formula	space group	system	measured	method	volume [A^3/atom]
Cu2Al2TeS3	C2	-	-	r2SCAN+rVV10	20.1
InRbTe2	No. 122	-	-	r²SCAN	42.2
CdZn2S3	Cc	-	-	r²SCAN	21.3
Sc2MgSe4 spinel	-	-	-	r2SCAN+rVV10	24.6
Ga2Ti6P	No. 189	-	-	r²SCAN	15.9
Zn17La2	No. 166	-	volume = 16.89 Å³/atom (diffraction)	r²SCAN	16.3
Al2Ag2La	No. 129	-	-	r²SCAN	21.4
Bi2InTe4	R-3m	-	-	LDA	31.3
NiY3	No. 62	-	-	r²SCAN	26.7
CrBr3	C2/m	-	CrBr3 (R-3): volume = 25.74 Å³/atom (diffraction)	r2SCAN+rVV10	26.6
Nd63La	No. 225	-	-	r²SCAN	35.5
Ti2AlO5	No. 63	-	-	HSE06	10.9
Al4GeS4	Pa-3	-	-	r²SCAN	21.3
Ag3Ca3SiP2	No. 189	-	-	r²SCAN	20.0
AlSiTe3	No. 162	-	-	HSE06	31.5
KSbO2	No. 15	-	-	r²SCAN	18.8
MgSiB2O6	No. 148	-	-	r²SCAN	8.2
Ti4CaN6	No. 12	-	-	r²SCAN	11.0
Cu3Li	No. 65	-	-	r²SCAN	11.6
rhombohedral Tm2C3N6	-	-	-	r2SCAN+rVV10	15.2
InPtLaH2	No. 194	-	-	r²SCAN	16.0
IrMg3La	No. 11	-	-	r2SCAN+rVV10	23.1
ScCuIn2	I4/mmm	-	-	r2SCAN+rVV10	19.1
In16ON16	No. 1	non-spin-polarized	-	r²SCAN	15.4
Pd5Ga3	Pbam	-	volume = 14.35 Å³/atom (diffraction)	r²SCAN	14.6
PtCeSi	No. 109	-	-	r²SCAN	21.4
Sc5Ga3	P63/mcm	-	-	r²SCAN	21.0
In2Au2Sr	No. 62	-	volume = 24.10 Å³/atom (273 K, diffraction)	r²SCAN	24.8
AlCdCuS3	No. 20	-	-	HSE06	20.8
Pb7Ni8SnI8O48	C2	-	-	HSE06	13.3
BeAg2GeSe4	No. 82	-	-	HSE06	23.1
eta-MgZn2	P63/mmc	-	volume = 16.23 Å³/atom (diffraction)	r²SCAN	16.1